DFT results

PBEsol run on 8H-zinc sulfide, -2.4% biaxial strain parallel to (101̄0) (remark: without LO-TO splitting) finished: maximum zone-center phonon frequency (no LO-TO splitting) = 353 1/cm; vs measured: unstrained ZnS (F-43m): highest zone-centre phonon = 277 cm⁻¹ (Raman scattering at room temperature)
PBEsol run on indium gallium aluminum selenide (In₂GaAlSe₄) [C2, no. 5], +3% biaxial strain parallel to (001) (remark: without LO-TO splitting) finished: maximum zone-center phonon frequency (no LO-TO splitting) = 354 1/cm
PBEsol run on Mo4RhPt3 [Amm2] finished: softest optical mode frequency at q = 0 (negative if unstable) = 103.9 1/cm, e-ph coupling constant = 0.330, electronic MFP λe (T = 300 K) = 8.292 nm
PBEsol run on HgCdSTe [Pmm2, no. 25], +0.8% biaxial strain parallel to (001) finished: softest optical mode frequency at q = 0 (negative if unstable) = 14.19 1/cm
MACE-MPA-0 (machine-learned potential) run on intermetallic WMnCrAl [F4̄3m, no. 216] (remark: without LO-TO splitting) finished: maximum zone-center phonon frequency (no LO-TO splitting) = 349 1/cm
PET-OMAD-S (machine-learned potential) run on intermetallic BaCa₄Cd [P4/mmm, no. 123], -1.5% biaxial strain parallel to (001) finished: average volume per atom = 38.0 A^3/atom
LDA run on C15 Cr₂Ti, +3% biaxial strain parallel to (001) finished: softest optical mode frequency at q = 0 (negative if unstable) = 218.7 1/cm
r²SCAN+D3(BJ) run on InScO₂ClBr [Pmm2, no. 25] finished: lattice constant a = 3.555 Å, b-axis length = 3.999 Å, c-axis length = 8.386 Å, density ρ = 4.278 g cm⁻³, mean nearest-neighbour distance = 2.262 Å, average nearest-neighbor distance around Sc (CN = 4) = 2.123 Å
PBEsol run on Cs₂SiCl₆ [Fm3̄m, no. 225] finished: average volume per atom = 29.0 A^3/atom
HSE06 run on orthorhombic cadmium stannate, +1.5% axial strain in the [001] direction finished: calculated E_gap = 2.03 eV
r²SCAN+rVV10+SOC run on Na2PbGeS4 [I-42m] finished: average volume per atom = 23.7 A^3/atom
PBEsol run on copper aluminum diselenide [P4₂/m, no. 84], +2.25% equibiaxial strain in (001), other strain components zero finished: strain energy per atom = 2.117 meV per atom, average of the two in-plane principal stresses (tension taken as positive) = 0.547 GPa
r2SCAN run on Ca₄AsPO [I4mm, no. 107] finished: density ρ = 3.024 g cm⁻³, mean nearest-neighbour distance = 2.550 Å, lattice constant a = 4.508 Å, c-axis length = 15.25 Å, ⟨dNN⟩ (P site, 9-fold coordination) = 3.106 Å
PBE0-1/3+SOC run on Hg₃Te₂Cl₂ [I2₁3, no. 199] finished: average volume per atom = 30.7 A^3/atom; vs measured: volume = 29.01 Å³/atom (diffraction)
r²SCAN+rVV10 run on HfCoGe [P4/nmm] finished: average volume per atom = 15.0 A^3/atom
PET-OMAD-S (machine-learned potential) run on indium niobate [P2/c, no. 13] (remark: without LO-TO splitting) finished: maximum zone-center phonon frequency (no LO-TO splitting) = 779 1/cm; vs measured: highest zone-centre phonon = 817 cm⁻¹ (powder, Raman spectroscopy)
PBEsol run on yttrium indium bismuth oxide (Y₆InBiO₂) [Fm3̄m, no. 225] finished: incompressibility = 86 GPa
GLLB-SC run on CdPb₃SSe₃ [Cm, no. 8] (remark: doubtful) finished: electron effective mass = 0.22 m0
SOGGA run on Ba2F5 [Ibam] finished: average volume per atom = 16.2 A^3/atom
HSE06 run on intermetallic Ru₂PtAl₃ [Cmmm, no. 65] (remark: without LO-TO splitting) finished: maximum zone-center phonon frequency (no LO-TO splitting) = 355 1/cm
r2SCAN run on Nb4Mo [I4/m], -1% biaxial strain in the (001) plane finished: average volume per atom = 17.3 A^3/atom
PET-OMat-S (machine-learned potential) run on GaAs [P42/mnm], +1.2% biaxial strain in the (001) plane finished: average volume per atom = 25.6 A^3/atom; vs measured: unstrained GaAs (F-43m): volume = 22.59 Å³/atom (diffraction)
r2SCAN run on Zr4V4SiGe3 [I4mm] finished: density ρ = 6.745 g cm⁻³, mean nearest-neighbour distance = 2.627 Å, lattice constant a = 5.241 Å, c-axis length = 14.61 Å, ⟨dNN⟩ (V site, 8-fold coordination) = 2.600 Å
PET-OMAD-S (machine-learned potential) run on lithium silver germanide (LiAg₂Ge) [Fm3̄m, no. 225] finished: incompressibility = 77 GPa
r2SCAN run on strontium calcium scandium oxide (SrCaSc₄O₈) [F4̄3m, no. 216], +2.25% biaxial strain parallel to (110) finished: calculated E_gap = 4.10 eV
PET-OMat-S (machine-learned potential) run on Sc2Ni2Ga [Immm] finished: Voigt–Reuss–Hill shear modulus = 42.31 GPa, modulus of elasticity (Hill average) = 112.4 GPa, polycrystalline Poisson's ratio ν (Hill average) = 0.328, longitudinal wave velocity of the polycrystalline aggregate = 5.364 km/s, transverse elastic wave velocity in the polycrystal = 2.715 km/s, Debye temperature from elastic wave velocities = 359.4 K
PBEsol run on Al2PAs [R-3m] finished: softest optical mode frequency at q = 0 (negative if unstable) = 46.10 1/cm
GAM run on In5P2AsSb2 [I-4m2] finished: average volume per atom = 31.8 A^3/atom
r2SCAN run on intermetallic IrPdCuAl [F4̄3m, no. 216], +0.5% axial strain in the [110] direction (remark: without LO-TO splitting) finished: maximum zone-center phonon frequency (no LO-TO splitting) = 298 1/cm
rev-vdW-DF2 run on Z-phase CrTaN, +1% biaxial strain parallel to (100) finished: average volume per atom = 11.2 A^3/atom
r2SCAN run on magnesium mercury zinc sulfide (MgHgZn₂S₄) [P3m1, no. 156] finished: heat of formation = -0.94 eV atom⁻¹
r²SCAN+SOC run on V4Cr [R-3m], at 12 GPa finished: average DOS within approximately ±0.2 eV of the Fermi level = 1.249 states/eV per atom